First-principles data

Calculations on Sn3SiC4 (#215) ((001)-plane biaxial strain: +1%) with PBEsol yield a V/N of 14.5 Å³/atom.

Calculations on PbNiC (#216) with PBE yield a V/N of 16.0 Å³/atom.

Calculations on Fe2BaP2O8 (#2) (+2.4% uniaxial strain parallel to [010]) with r²SCAN yield a V/N of 12.3 Å³/atom.

With CHGNet 0.3.0 (machine-learned potential), we obtain for δ-WN (P-6m2) a V/N of 10.4 Å³/atom. Experimentally, it has a volume of 10.23 Å³/atom (diffraction).

Calculations on In2CuCo3 (#187) (P = 12 GPa) with SevenNet-0 (machine-learned potential) yield a V/N of 13.2 Å³/atom.

With PBEsol, we obtain for Fe3CoMn3 (Cm) (+1% biaxial strain in the (100) plane) (remark: doubtful) a V/N of 10.1 Å³/atom.

Calculations on NbHfN2 (#187) with PBE yield a V/N of 11.2 Å³/atom.

With PBEsol, we obtain for Mg6S5Te (P3m1) a V/N of 24.1 Å³/atom.

With PBE, we obtain for Pb4Nb2O9 (P-3m1) (at 8 GPa) a V/N of 15.1 Å³/atom.

With LDA, we obtain for ScInGaN3 (Cm) a V/N of 13.4 Å³/atom.

Calculations on Ge2BiGaTe5 (P3m1) (-3% biaxial strain in the (0001) plane) with LDA yield a V/N of 26.6 Å³/atom.

With r2SCAN+rVV10, we obtain for Mo2WTaSi8 (#35) a V/N of 13.6 Å³/atom.